Computed values

At the DFT-PBE level, YCo4B (P6/mmm) shows a computed band gap of 0.00 eV. At the DFT-r2SCAN level, orthorhombic Ca3Zn4Ga7 (Immm) shows a computed band gap of 0.00 eV. According to DD-r²SCANH with spin-orbit coupling, tetragonal SnSe2 (P4_2/nmc) has a computed band gap of 1.22 eV. As measured, SnSe2 (1T layered hexagonal (trigonal), P-3m1) has a band gap of 1.21 eV (77.6 K, scanning tunneling spectroscopy). According to DFT-HSE06, orthorhombic ZnSe2S (Ama2) has a computed band gap of 1.85 eV. According to DFT-r2SCAN, Zr2TaCN2 (P-3m1) has a computed band gap of 0.00 eV. At the DFT-r2SCAN level, Li3Pd2Pt (P-62m) shows a computed band gap of 0.00 eV. According to DFT-HSE06, tetragonal TlBiTe2 (I4_1/amd) has a computed band gap of 0.00 eV. At the DFT-r2SCAN level, Heusler LuPd2In shows a computed band gap of 0.00 eV.